Calculated properties

## monoclinic ordered Al₀.₅Ga₀.₅B₂N₃ (space group Pm, #6), Si_B center (site 1 of 4), 1 in 8
r2SCAN meta-GGA results
a-axis length: 4.849 Å
b-axis lattice constant: 2.803 Å
c-axis length: 6.914 Å
doped-site bond distance d_avg, averaged over the 4 nearest neighbours: 1.780 Å
relative change in volume per atom: 4.086 %

## rhombohedral ordered In₀.₂Ga₀.₂Al₀.₆As (space group R3m, #160), Si_Al center (site 3 of 3), 1 in 12
DFT (PBE) results
a-axis length: 4.128 Å
c-axis length: 50.31 Å
doped-site bond distance d_avg, averaged over the 4 nearest neighbours: 2.475 Å
relative change in volume per atom: 0.269 %

## monoclinic HfZrNbN₃ (space group C2, #5)
DFT (PBEsol) results
a-axis length: 5.469 Å
b-axis lattice constant: 9.545 Å
c-axis length: 3.165 Å
volumetric mass density: 9.967 g/cc
mean NN distance: 2.215 Å
average distance between Zr and its 6 nearest neighbours: 2.257 Å

## trigonal SnSi₂Ge₃ (space group P3m1, #156), Al_Sn center, 1 in 4
DFT (PBEsol) results
a-axis length: 4.033 Å
c-axis length: 9.950 Å
doped-site bond distance d_avg, averaged over the 4 nearest neighbours: 2.439 Å
relative change in volume per atom: -1.657 %

## monoclinic Co₃Al₈ (space group C2/m, #12)
DFT-LDA results
a-axis length: 8.320 Å
b-axis lattice constant: 3.624 Å
c-axis length: 9.672 Å

## WMoTe4 (space group Pmn21)
PBE+D3(BJ) results
a-axis length: 3.485 Å
b-axis lattice constant: 6.297 Å
c-axis length: 13.38 Å
volumetric mass density: 8.937 g/cc
mean NN distance: 2.737 Å
average layer-to-layer distance: 6.691 Å

## monoclinic Ag₂CO₃
DFT (PBEsol) results
a-axis length: 3.140 Å
b-axis lattice constant: 9.584 Å
c-axis length: 4.948 Å
measured: a = 4.852, b = 9.549, c = 3.254 Å (295 K, synchrotron X-ray powder diffraction, on the paper's own axes)

## orthorhombic Hf₂ZrSnO₈ (space group Pmmm, #47), Y_Hf center (site 1 of 2), 1 in 4
r2SCAN meta-GGA results
a-axis length: 3.254 Å
b-axis lattice constant: 6.887 Å
c-axis length: 6.879 Å
doped-site bond distance d_avg, averaged over the 6 nearest neighbours: 2.220 Å
relative change in volume per atom: 3.002 %

## lautite (CuAsS) (space group Pnma, #62), Zn_Cu center, 12.5% Zn
r2SCAN meta-GGA results
a-axis length: 11.35 Å
b-axis lattice constant: 3.877 Å
c-axis length: 5.326 Å
doped-site bond distance d_avg, averaged over the 4 nearest neighbours: 2.388 Å
relative change in volume per atom: 1.296 %

## orthorhombic ordered Sn₀.₅Ge₀.₅O₂ (space group Pnc2, #30)
r2SCAN meta-GGA results
a-axis length: 5.007 Å
b-axis lattice constant: 4.558 Å
c-axis length: 5.541 Å

## tetragonal GaBi (space group P4/nmm, #129)
DFT (PBE) results
a-axis length: 4.657 Å
c-axis length: 5.084 Å
volumetric mass density: 8.393 g/cc
mean NN distance: 2.984 Å
min. internuclear distance: 2.984 Å

## monoclinic BeGeP₂ (space group Cm, #8)
DFT (PBE) results
a-axis length: 6.412 Å
b-axis lattice constant: 3.703 Å
c-axis length: 6.387 Å
volumetric mass density: 3.337 g/cc
mean NN distance: 2.221 Å
average distance between P and its 4 nearest neighbours: 2.278 Å

## rhombohedral RhPt (space group R-3m, #166), Ni_Pt center, 12.5% Ni
DFT (PBEsol) results
a-axis length: 2.713 Å
c-axis length: 13.20 Å
doped-site bond distance d_avg, averaged over the 12 nearest neighbours: 2.687 Å
relative change in volume per atom: -1.794 %

## orthorhombic CrTaO₄ (space group Cmmm, #65)
DFT (PBEsol) results
a-axis length: 6.453 Å
b-axis lattice constant: 6.557 Å
c-axis length: 3.040 Å
volumetric mass density: 7.667 g/cc
mean NN distance: 1.975 Å
min. internuclear distance: 1.971 Å

## monoclinic ordered Ge₀.₃Si₀.₇ (space group Cm, #8), Sb_Ge center (site 2 of 2), 1 in 9
DFT (PBE) results
a-axis length: 6.845 Å
b-axis lattice constant: 19.61 Å
c-axis length: 3.939 Å
doped-site bond distance d_avg, averaged over the 4 nearest neighbours: 2.606 Å
relative change in volume per atom: 1.256 %

## trigonal ordered Hf₀.₅Zr₀.₅SSe (space group P3m1, #156), N_S center (next to 3 Hf), under +1% of biaxial strain in the (0001) plane, 1 in 8
PBE+D3(BJ) results
a-axis length: 3.709 Å
c-axis length: 11.58 Å
doped-site bond distance d_avg, averaged over the 3 nearest neighbours: 2.069 Å
relative change in volume per atom: -1.507 %

## L10 PtPd (space group P4/mmm), Fe substituting for Pt, under -0.75% of biaxial strain in the (001) plane, 25% Fe
DFT (PBE) results
a-axis length: 2.772 Å
c-axis length: 3.931 Å
doped-site bond distance d_avg, averaged over the 12 nearest neighbours: 2.775 Å
relative change in volume per atom: -1.368 %

## Zr4S2Se3Te3 (space group P3m1)
r2SCAN+rVV10 results
a-axis length: 3.747 Å
c-axis length: 26.71 Å

## rhombohedral ordered GaP₀.₄As₀.₆ (space group R3m, #160)
DFT (PBE) results
a-axis length: 3.995 Å
c-axis length: 48.93 Å
volumetric mass density: 4.681 g/cc
mean NN distance: 2.424 Å
min. internuclear distance: 2.386 Å

## orthorhombic AlPb₂NbO₆ (space group Pmm2, #25), N_O center (site 4 of 5), 16.7% N
DFT (PBE) results
a-axis length: 4.024 Å
b-axis lattice constant: 7.873 Å
c-axis length: 4.015 Å
doped-site bond distance d_avg, averaged over the 2 nearest neighbours: 2.012 Å
relative change in volume per atom: 0.665 %

## rhombohedral ZnSiCS (space group R3m, #160), As_C center, 1 in 7
DFT (PBE) results
a-axis length: 3.559 Å
c-axis length: 20.00 Å
average nearest-neighbor distance at the doped site: 2.291 Å
relative change in volume per atom: 10.01 %

## cubic ordered AlAs₀.₇₅P₀.₂₅ (space group P-43m, #215)
DFT (PBEsol) results
a-axis length: 5.622 Å

## hcp Rh (space group P6₃/mmc, #194)
DFT (PBE) results
a-axis length: 2.726 Å
c-axis length: 4.387 Å

## Pd5CdSe (space group P4/mmm), Mg substituting for Cd, 1 in 4
DFT (PBE) results
a-axis length: 4.057 Å
c-axis length: 7.115 Å
doped-site bond distance d_avg, averaged over the 12 nearest neighbours: 2.841 Å
relative change in volume per atom: -0.654 %